(100) CaPd$_{2}$As$_{2}$ surface (space group I4/mmm), 8.6 Å slab by MACE-MPA-0 (machine-learned potential) => surface energy 0.72 J/m²
PtSeTe (space group P3m1), two-dimensional (2D) nanosheet, thickness of 2 layers by rev-vdW-DF2 => computed band gap 0.00 eV
Sr3CaPd4In2 (space group P1) by r2SCAN meta-GGA => formation energy -0.72 eV per atom
TiN (space group P63/mmc), (10-10) surface, 5.0 Å film by DFT (PBEsol) => computed band gap 0.00 eV; vs measured: bulk TiN (phase not stated): band gap = 0 eV (metallic, no gap)
(10$\bar{1}$0) lonsdaleite germanium surface, H-terminated 10.4 Å slab by r2SCAN+rVV10 => electron affinity 3.51 eV
Janus PtSSe (space group P3m1), Cl$_\text{S}$ defect, 11.1% Cl doping by PBE+D3(BJ) => lattice constant a 3.681 Å, lattice constant c 4.797 Å, mean distance from the doped site to its 3 nearest neighbours 2.588 Å, change in volume per atom 1.993 %
ordered InTe$_{0.25}$Se$_{0.25}$S$_{0.5}$ (space group Cm), two-dimensional (2D) nanosheet, thickness of 2 layers by PBE+D3(BJ) => computed smallest direct gap 1.146 eV
trigonal Cu2AsBr (space group P3m1), (11-20) surface plane, 8.9 Å thick by PBEsol+SOC => work function 4.97 eV
1T-hafnium diselenide by r2SCAN+rVV10 => computed smallest direct gap 1.690 eV; vs measured: smallest direct gap = 2.02 eV (1T, reflectivity)
ZnSiS$_{3}$ (space group R3m), two-dimensional (2D) nanosheet, thickness of 3 layers by optB88-vdW => cleavage energy 0.50 J/m²
AlB2-type HfB2 (space group P6/mmm), Se substituting for B, 1 in 16 by LAK => density of states within about 0.4 eV of the Fermi level 0.229 states/eV per atom
(110) Re$_{2}$AlB$_{2}$ surface (space group Cmmm), 8.8 Å slab by r2SCAN meta-GGA => mean distance to the nearest neighbour 2.091 Å, distance between the film's outermost nuclei 7.620 Å, shortest distance between two atoms 1.800 Å
thallium(I) oxide (Tl$_{2}$O) (space group R$\bar{3}$m), two-dimensional (2D) nanosheet, thickness of 2 layers by PBE+D3(BJ) => computed band gap 1.02 eV
rutile GeO2 (space group P42/mnm), (100) surface, 8.9 Å film by DFT (PBE) => ionization energy 8.20 eV
(10$\bar{1}$0) BaTl$_{2}$ surface (space group P6$_{3}$/mmc), 18.2 Å slab by PET-OMat-S (machine-learned potential) => surface energy 0.59 J/m²
(10$\bar{1}$0) AgPd$_{2}$AuSn$_{2}$ surface (space group P$\bar{3}$m1), 12.1 Å slab by DFT (PBEsol) => computed band gap 0.00 eV